DFT results

MEAM (force field) gives rock-salt columbium carbide (space group Fm3̄m) (under 4 GPa) (remark: without LO-TO splitting) a highest phonon wavenumber at q = 0 (without LO–TO splitting) of 533 1/cm. Experiment gives NbC (Fm-3m) at ambient pressure a zone-centre TO phonon of 17 THz, or 567 cm⁻¹ (zone-centre optical mode, TO and LO not distinguished).
PBEsol predicts that trigonal CaBe₂P₂ (space group P3̄m1) (remark: without LO-TO splitting) has a highest phonon wavenumber at q = 0 (without LO–TO splitting) of 522 1/cm.
PBEsol predicts that B32 LiGa (biaxially strained by -3% in the (001) plane) (remark: without LO-TO splitting) has a highest phonon wavenumber at q = 0 (without LO–TO splitting) of 384 1/cm.
revPBE gives trigonal AgCuSn₂ (space group P3̄m1) (remark: without LO-TO splitting) a highest phonon wavenumber at q = 0 (without LO–TO splitting) of 184 1/cm.
PBEsol gives trigonal K₂PdC₂ (space group P3̄m1) (remark: without LO-TO splitting) a highest phonon wavenumber at q = 0 (without LO–TO splitting) of 1828 1/cm. In experiments on K2PdC2 (P-3m1), the highest zone-centre phonon is 1850 cm⁻¹ (powder, Raman).
MACE-MPA-0 (machine-learned potential) predicts that beta-elemental tin (remark: without LO-TO splitting) has a highest phonon wavenumber at q = 0 (without LO–TO splitting) of 109 1/cm. In experiments on it, the highest zone-centre phonon is 125.1 cm⁻¹ (beta-Sn, body-centred tetragonal, 300 K, Raman scattering).
GFN1-xTB (tight binding) gives zinc-blende AlAs (space group F-43m) (remark: without LO-TO splitting) a highest phonon wavenumber at q = 0 (without LO–TO splitting) of 338 1/cm. As measured, it has a highest zone-centre phonon of 363 cm⁻¹ (zinc blende, Raman).
PBEsol gives CsBi2 (space group Fd-3m) (remark: without LO-TO splitting) a highest phonon wavenumber at q = 0 (without LO–TO splitting) of 76 1/cm.
PET-MAD-S 1.6 (machine-learned potential) gives tetragonal Ag₂CuAl (space group I4̄m2) (remark: without LO-TO splitting) a highest phonon wavenumber at q = 0 (without LO–TO splitting) of 229 1/cm.
PBEsol predicts that cubic SrF2 (space group Fm-3m) (-1.2% biaxial strain in the (001) plane) (remark: without LO-TO splitting) has a highest phonon wavenumber at q = 0 (without LO–TO splitting) of 296 1/cm. Experimentally, unstrained SrF2 (fluorite, Fm-3m) has a highest zone-centre phonon of 383 cm⁻¹ (300 K).
PET-OMAD-S (machine-learned potential) predicts that trigonal GaBP₂ (space group P3m1) (remark: without LO-TO splitting) has a highest phonon wavenumber at q = 0 (without LO–TO splitting) of 699 1/cm.
optB88-vdW predicts that Na2Zn (space group I4/mcm) (remark: without LO-TO splitting) has a highest phonon wavenumber at q = 0 (without LO–TO splitting) of 276 1/cm.
PBEsol gives B2 PdCu (remark: without LO-TO splitting) a highest phonon wavenumber at q = 0 (without LO–TO splitting) of 223 1/cm.
MACE-MPA-0 (machine-learned potential) predicts that rock-salt titanium(IV) carbide (space group Fm3̄m) (under 9 GPa) (remark: without LO-TO splitting) has a highest phonon wavenumber at q = 0 (without LO–TO splitting) of 494 1/cm.
PBEsol predicts that B2 MgAg (space group Pm-3m) (at 5 GPa) (remark: without LO-TO splitting) has a highest phonon wavenumber at q = 0 (without LO–TO splitting) of 233 1/cm.
PBEsol gives lithium fluoride (+2% uniaxial strain parallel to [001]) (remark: without LO-TO splitting) a highest phonon wavenumber at q = 0 (without LO–TO splitting) of 331 1/cm. Measurements on unstrained LiF (Fm-3m) find a highest zone-centre phonon of 305.2 cm⁻¹.